DFT results

At the rev-vdW-DF2 level, titanium aluminide in Cmmm (remark: without LO-TO splitting) shows a highest optical phonon frequency at Γ of 304 cm^-1.
At the PBE level, fluorite-type nickel disilicide (remark: without LO-TO splitting) shows a highest optical phonon frequency at Γ of 312 cm^-1.
According to PBEsol, In$_{2}$GaAsSb$_{2}$ in P3m1 (remark: without LO-TO splitting) has a highest optical phonon frequency at Γ of 211 cm^-1.
According to PBEsol, ordered CdS$_{0.5}$Te$_{0.5}$ in P3m1 ((0001)-plane biaxial strain: +1.5%) (remark: without LO-TO splitting) has a highest optical phonon frequency at Γ of 256 cm^-1.
At the PET-MAD-S 1.6 (machine-learned potential) level, Au$_{4}$Pb$_{2}$P$_{3}$Sb in Cm (remark: without LO-TO splitting) shows a highest optical phonon frequency at Γ of 447 cm^-1.
At the PBE level, Cd$_{2}$SbCl in P3m1 (remark: without LO-TO splitting) shows a highest optical phonon frequency at Γ of 187 cm^-1.
At the PBE level, Cd$_{2}$Hg$_{2}$S$_{3}$Se in P3m1 ((10$\bar{1}$0)-plane biaxial strain: +1%) (remark: without LO-TO splitting) shows a highest optical phonon frequency at Γ of 266 cm^-1.
At the GFN1-xTB (tight binding) level, GeSi3 in Pmn21 (-1.5% biaxial strain in the (010) plane) (remark: without LO-TO splitting) shows a highest optical phonon frequency at Γ of 463 cm^-1. When Si0.75Ge0.25 (diamond-type random alloy, Fd-3m) is measured, the highest zone-centre phonon is 502 cm⁻¹ (film, 300 K, Raman scattering).
According to r²SCAN, alpha-copper(I) tetrachloroaluminate (remark: without LO-TO splitting) has a highest optical phonon frequency at Γ of 513 cm^-1.
According to PBE, Hg$_{4}$Zn$_{4}$S$_{7}$Se in P3m1 (uniaxially strained by -4.5% along [0001], zero transverse strain) (remark: without LO-TO splitting) has a highest optical phonon frequency at Γ of 336 cm^-1.
According to GFN1-xTB (tight binding), a two-dimensional structure of tungsten disulphide (strained +3% along both in-plane axes) (remark: without LO-TO splitting) has a highest optical phonon frequency at Γ of 429 cm^-1.
At the PBEsol level, Mg$_{4}$TiN$_{4}$ in P$\bar{4}$3m (remark: without LO-TO splitting) shows a highest optical phonon frequency at Γ of 625 cm^-1.
At the r2SCAN+rVV10 level, PZT 50/50 in P4mm ((001)-plane biaxial strain: -2.4%) (remark: without LO-TO splitting) shows a highest optical phonon frequency at Γ of 818 cm^-1.
At the PET-MAD-S 1.6 (machine-learned potential) level, Hg$_{6}$S$_{5}$Se in P3m1 (remark: without LO-TO splitting) shows a highest optical phonon frequency at Γ of 274 cm^-1.
According to MACE-MPA-0+D3(BJ) (machine-learned potential), Bi$_{3}$GaO$_{6}$ in R3 (remark: without LO-TO splitting) has a highest optical phonon frequency at Γ of 564 cm^-1.
At the MACE-MPA-0 (machine-learned potential) level, ordered InTe$_{0.5}$S$_{0.5}$ in R$\bar{3}$m (remark: without LO-TO splitting) shows a highest optical phonon frequency at Γ of 107 cm^-1.
At the PET-MAD-S 1.6 (machine-learned potential) level, tantalum tetratelluride in P4/mcc ((001) in-plane biaxial strain of -3.6%, no out-of-plane cell relaxation) (remark: without LO-TO splitting) shows a highest optical phonon frequency at Γ of 170 cm^-1.
According to PBE+D3(BJ), WSSe in P-3m1 (+2.4% uniaxial strain along [1-100], other dimensions held) (remark: without LO-TO splitting) has a highest optical phonon frequency at Γ of 417 cm^-1. When WSSe (Janus 2H-type monolayer, P3m1) is measured, the highest zone-centre phonon is 423 cm⁻¹ (monolayer, 10 K, Raman).
At the r²SCAN level, NaPb in P4/mmm (remark: without LO-TO splitting) shows a highest optical phonon frequency at Γ of 158 cm^-1.
At the PBEsol level, antiperovskite Ca$_{3}$SnO (sheared by +4.5% between the [001] and [110] axes) (remark: without LO-TO splitting) shows a highest optical phonon frequency at Γ of 302 cm^-1.
According to PBE, NaLuS2 in R-3m (remark: without LO-TO splitting) has a highest optical phonon frequency at Γ of 278 cm^-1.
According to PET-OMat-S (machine-learned potential), PdFe2 in Fmmm (remark: without LO-TO splitting) has a highest optical phonon frequency at Γ of 260 cm^-1.
According to MACE-MPA-0+D3(BJ) (machine-learned potential), MoSSe in P63mc (+0.8% biaxial strain in the (0001) plane) (remark: without LO-TO splitting) has a highest optical phonon frequency at Γ of 428 cm^-1. Experiment gives MoSSe (P3m1) a highest zone-centre phonon of 442 cm⁻¹ (film, 1 layer, 10 K, Raman).
At the revPBE level, Al$_{2}$NP in R3m ((0001)-plane biaxial strain: -0.75%) (remark: without LO-TO splitting) shows a highest optical phonon frequency at Γ of 622 cm^-1.